First-principles data

According to PET-MAD-S 1.6 (machine-learned potential), SrHN [Pnma] has a mean atomic volume of 14 A^3/atom.

According to PBEsol, Ca2H2O2ClBr [P3m1, #156] has a m_e* of 0.38 mₑ.

At the r2SCAN level, Sc3As2S [Immm, #71] (at 15 gigapascals) shows a mean atomic volume of 17 A^3/atom.

According to r2SCAN, In2S (indium(I) sulfide) [P-3m1, #164] has a mean atomic volume of 26 A^3/atom.

According to HSE06, Cs2K2AgAuSb2 [P-1, #2] (remark: doubtful: it includes the strain energy of another functional's geometry) has a mixing enthalpy with respect to P21/m CsKAgSb and P21/m CsKAuSb of -0.785 meV per atom.

According to r2SCAN+rVV10, α-SnSe [Pnma] (+2.25% shear strain between [010] and [100]) has a lowest Γ-point phonon frequency excluding acoustic modes (imaginary reported as negative) of 33.24 cm^-1.

According to PBEsol, GaB3N4 [Cm, #8] has an ε(0) of 9.

According to PBEsol, SiSe2 (silicon diselenide) [Cc, #9] has a density ρ of 3.829 g/cc, a ⟨d_NN⟩ of 2.293 Å, a lattice parameter a of 6.151 Å, a unit-cell edge length b of 10.32 Å, a c of 10.17 Å and a β angle of the conventional unit cell of 91.60 °. Measurements on SiSe2 (phase not stated) find a density of 3.665 g/cm³.

According to PBEsol, MnIr4 intermetallic [I4/m, #87] (remark: not the ground state) has a DOS within ~0.4 eV of E_F of 0.999 states/eV per atom, a spin polarization P close to the Fermi level of 10.51 % and a largest local magnetic moment (spin contribution) of 2.052 μB.

According to PBEsol, Ta2NbSi2 (tantalum niobium silicide) [P4/mbm, #127] has a DOS within ~0.4 eV of E_F of 0.554 states/eV per atom, a shear modulus (VRH average) of 123.8 GPa, a Young's modulus (Voigt–Reuss–Hill average) of 311.9 GPa, an elastic stiffness constant C11 of 381.0 GPa, an elastic stiffness constant C12 of 133.9 GPa and an elastic stiffness constant C13 of 153.5 GPa.

According to PET-MAD-S 1.6 (machine-learned potential), Mg2LiInSe4 (magnesium lithium indium selenide) [Cm, #8] has a mean atomic volume of 26 A^3/atom.

At the HSE06 level, CsPN2 [Fd-3m] shows a calculated electronic band gap of 4.2 eV.

At the PBEsol+SOC level, ZrPtGe [F-43m] (at 1.5 GPa) shows a calculated E_g^dir of 1.704 eV.

At the PET-OMAD-S (machine-learned potential) level, TaV2C2 (tantalum vanadium carbide) [R-3m, #166] shows a mean atomic volume of 11 A^3/atom.

According to r2SCAN, MnOsAl intermetallic [P4/nmm, #129] (under uniaxial strain of -1% in the [100] direction) (remark: without LO-TO splitting) has an ω_max(Γ) of 392 cm^-1.

According to BEEF-vdW, Ag2InSnSb2 (silver indium tin antimonide) [R3m, #160] (under uniaxial strain of -1.5% in the [0001] direction) has a mean atomic volume of 27 A^3/atom.

At the r2SCAN level, Si5C3 [R3m, #160] (remark: without LO-TO splitting) shows an ω_max(Γ) of 815 cm^-1.

According to PET-OMat-S (machine-learned potential), SrAu2AgZn2 intermetallic [C2/m, #12] has a mean atomic volume of 21 A^3/atom.

According to Hartree-Fock, LiFeZr2O6 [R3] has an elastic stiffness constant C44 of 69.85 GPa, a largest local magnetic moment (spin contribution) of 4.616 μB, a Poisson's ratio from the Hill-averaged bulk and shear moduli of 0.278, a longitudinal wave velocity of the polycrystalline aggregate of 7.402 km/s, an aggregate shear-wave velocity V_S of 4.108 km/s and a Debye temperature from elastic wave velocities of 598.6 K.

At the LDA level, HfTiPd6Zn4 [I4/mmm] (remark: doubtful: it includes the strain energy of another functional's geometry) shows a formation energy from the elements of -0.6 eV atom⁻¹.

According to PBEsol, Ag2AuSn2 [P3m1] has a Drude plasma energy ħω_p averaged over directions of 6.287 eV, a ħω_p,ab of 6.833 eV, a Drude plasma energy ħω_p along the c axis of 5.021 eV, a (ρλ)_avg over directions of 12.78 10⁻¹⁶ Ω m², a bulk resistivity × MFP, basal plane of 11.11 10⁻¹⁶ Ω m² and a ρ_0 × λ (∥ c) of 18.25 10⁻¹⁶ Ω m².

According to WC, Au3Cu intermetallic [Pm-3m, #221] (under uniaxial strain of -4.5% in the [111] direction) has a mean atomic volume of 16 A^3/atom. As measured, unstrained Au3Cu (Pm-3m) has a volume of 17.07 Å³/atom (diffraction).

At the PBEsol level, SrPtZn intermetallic [P-6m2, #187] shows a B_0 of 66 GPa.

At the HSE06 level, delta-AuSn (under uniaxial strain of -0.5% in the [11-20] direction) (remark: doubtful: differences from other cells or methods may come from unequal k-meshes, smearings or other settings) shows a mean atomic volume of 23 A^3/atom. In the lab, unstrained AuSn (P63/mmc) shows a volume of 22.35 Å³/atom (diffraction).